DFT results

With r²SCAN, we obtain for FeNiS4 (No. 14) a net spin moment of 0.0 Bohr magnetons per atom. Calculations on NbNiSi (Pnma) with r²SCAN yield a formation enthalpy of -0.8 eV per atom. With G0W0@r2SCAN, we obtain for Mg3WN4 (Pmn21) (gap: G0W0, wavelength: 589, thickness: 500) a theoretical target G0W0 bandgap for the scissors-shifted spectrum of 5.26 eV. Calculations on a (120)-oriented surface of antimony trifluoride (No. 40) with r2SCAN+rVV10 yield a specific surface energy of 0.4 J/m². Calculations on O2Rb6Te (No. 225) with r²SCAN yield a formation enthalpy of -1.0 eV per atom. Calculations on N2SrZn2 (No. 164) with r2SCANh yield a theoretical E_g of 1.6 eV. In the lab, N2SrZn2 (P-3m1) shows a band gap of 1.6 eV (powder). Calculations on gamma-nickel orthosilicate with r2SCAN+U (remark: without LO-TO splitting) yield a highest optical phonon frequency at Γ of 838 1/cm. As measured, it has a highest zone-centre phonon of 848 cm⁻¹ (Raman). Calculations on chromium uranate (No. 60) with r2SCAN+U yield a formation enthalpy of -3.1 eV per atom. With r²SCAN, we obtain for CV3 (No. 182) a density of 5.86 g/cm^3, a decomposition energy ΔE_d (compound minus competing phases) of 111 meV atom⁻¹, a cohesive energy per atom of 5.73 eV per atom and a density of states at the Fermi level of 0.76 per eV per atom. Calculations on antiperovskite Mn3NRh (No. 221) with r²SCAN yield a mean atomic volume of 12 Å^3/atom. In the lab, it shows a volume of 12.21 Å³/atom (diffraction). Calculations on Ca2CoRu3Ge4 (P-4m2) with r²SCAN yield a density of 6.92 g/cm^3, a decomposition energy ΔE_d (compound minus competing phases) of 15 meV atom⁻¹, a cohesive energy per atom of 4.83 eV per atom and a density of states at the Fermi level of 0.57 per eV per atom. Calculations on the (311) surface of Zr2Al3 (Fdd2) with r²SCAN yield a specific surface energy of 2.0 J/m².